Simulation summary

When EuGe2 (P6/mmm) is calculated with GGA-PBEsol, the net magnetic moment μ is 2.29 μB/atom.
When HfGeO$_4$ (I-4m2) is calculated with r²SCAN, the calculated band gap E$_g$ is 3.84 eV.
When PbO (P4/nmm) is calculated with HSE, the calculated smallest valence-to-conduction band gap at the same k-point is 3.148 eV. Experimentally, PbO (P4/nmm) has a smallest direct gap of 2.84 eV (300 K, optical absorption).
We ran GGA-PBEsol on Na4H3F (P4/mmm) (+2.25% shear strain between [110] and [001]) (remark: without LO-TO splitting) and found that its highest optical phonon frequency at Γ is 895 cm⁻¹.
When a nanosheet of TiSe$_2$ is calculated with GGA-PBEsol, the E$_{vac}$ − E$_F$ is 5.35 eV.
When cubic Ag$_2$O is calculated with DFT-LDA, the elastic constant C$_{44}$ is -4.23 GPa.
We ran GGA-PBE on Mg5SeTe4 (I-4) and found that its volume per atom is 33.5 Å³ per atom.
When Hg3Sb (Pmmm) is calculated with GGA-PBEsol, the lowest q = 0 optical phonon frequency ν$_{opt}$ (minus sign if imaginary) is 20.59 cm⁻¹.
When BeSiCO (Pm) is calculated with PBE+D3 (remark: doubtful: it includes the strain energy of another functional's geometry), the configurational energy (I212121 ordering taken as zero) is 111.9 meV atom⁻¹.
When In$_2$AuP$_3$ (P3m1) is calculated with GGA-PBEsol, the elastic constant C$_{33}$ is 100.9 GPa and the elastic constant C$_{44}$ is 5.15 GPa.
We ran GGA-PBEsol on ZrTi$_2$N$_3$ (P-3m1) ((0001)-plane biaxial strain: +3%) and found that its volume per atom is 10.5 Å³ per atom.
When ordered PbS$_{0.5}$Te$_{0.5}$ (C2/m) (+1.5% [001] uniaxial strain) is calculated with GGA-PBEsol, the calculated smallest valence-to-conduction band gap at the same k-point is 0.479 eV.
When ScFe3Mn3Sn6 (P6mm) (-0.75% biaxial strain in the (0001) plane) is calculated with GGA-PBE, the net magnetic moment μ is 1.05 μB/atom.
We ran r²SCAN on ordered Sr$_{0.5}$Ca$_{0.5}$Cd$_2$As$_2$ (C2/m) and found that its ΔH$_f$ is -0.77 eV/atom.
We ran GW (G0W0@PBE) on Ta$_2$O$_5$ (Cmmm) (+3% [100] uniaxial strain) and found that its calculated band gap E$_g$ is 3.20 eV. As measured, unstrained Ta2O5 (phase not stated) has a band gap of 4.1 eV (approximate value).
We ran DFT-LDA on CrCo$_2$Al (Fm-3m) and found that its average DOS within approximately ±0.2 eV of the Fermi level is 1.030 states/eV per atom, its Fermi velocity averaged over the Fermi surface is 1.219 10⁵ m/s, its spin polarisation of the electronic states near the Fermi level is 98.43 % and its largest single-site spin moment (m$_{max}$) is 1.564 μ_B.
We ran GGA-PBE on BaPbOS (R3m) and found that its volume per atom is 25.1 Å³ per atom.
We ran MACE-MPA-0 (machine-learned potential) on ordered Cd$_{0.25}$Zn$_{0.75}$O (Cm) (remark: without LO-TO splitting) and found that its highest optical phonon frequency at Γ is 530 cm⁻¹.
We ran PET-OMat-S+D3(BJ) (machine-learned potential) on ordered Sn$_{0.25}$Si$_{0.25}$Ge$_{0.5}$ (Cm) and found that its volume per atom is 24.8 Å³ per atom.
We ran SevenNet-l3i5 (machine-learned potential) on SbNbF8 (C2/m) (remark: doubtful: it includes the strain energy of another functional's geometry) and found that its ΔH$_f$ is -2.59 eV/atom.
We ran MACE-MPA-0 (machine-learned potential) on TiTa$_3$O$_8$ (P4/mmm) and found that its bulk elastic modulus is 266 GPa.
When Hf$_3$Si$_4$N$_7$ (Immm) is calculated with PET-MAD-S 1.6 (machine-learned potential), the lowest q = 0 optical phonon frequency ν$_{opt}$ (minus sign if imaginary) is -581.9 cm⁻¹.
When Fe$_4$TeSeO$_{12}$ (Cmmm) is calculated with GGA-PBEsol, the volume per atom is 9.5 Å³ per atom.
When TaSbO$_5$ (I4mm) is calculated with GGA-PBE, the volume per atom is 18.9 Å³ per atom.
When HfTi3O8 (C222) (+1.5% biaxial strain in the (010) plane) is calculated with GGA-PBEsol, the energy difference ΔE with respect to the unstrained lattice is 4.580 meV atom⁻¹ and the mean in-plane stress σ$_∥$ (positive = tensile) is 4.255 GPa.
We ran DFT-LDA on Zr$_3$Si$_5$C$_8$ (P3m1) (+2% [0001] uniaxial strain) and found that its calculated smallest valence-to-conduction band gap at the same k-point is 0.715 eV.
When MgZn$_2$O$_3$ (P3m1) ((0001)-plane biaxial strain: -0.75%) is calculated with PET-MAD-S 1.6 (machine-learned potential), the lowest q = 0 optical phonon frequency ν$_{opt}$ (minus sign if imaginary) is 80.10 cm⁻¹.
We ran r²SCAN on In$_3$Ga$_3$PAs$_5$ (Pmm2) (+0.75% [001] uniaxial strain) and found that its a-axis length is 4.124 Å, its length of lattice vector b is 12.35 Å, its lattice parameter c is 5.921 Å, its mass per unit volume is 5.282 g cm⁻³, its mean NN distance is 2.489 Å and its d$_{min}$(Ga–first shell) is 2.399 Å.
We ran HSE06@PBE on ordered Cd$_{0.5}$Zn$_{0.5}$Te (P-4m2) and found that its calculated band gap E$_g$ is 1.45 eV.
When Pb4SSeTe2 (Pmm2) (+1.6% biaxial strain in the (001) plane) is calculated with optB86b-vdW (remark: doubtful: the result may have an error that comes from the set-up or the analysis), the m$_e$* is 0.17 m0.
When TlGaAl2Sb4 (P-4m2) is calculated with HSE, the calculated smallest valence-to-conduction band gap at the same k-point is 0.409 eV.
When Li$_3$Ag$_5$ (P3m1) is calculated with GGA-PBE, the ΔH$_f$ is -0.09 eV/atom.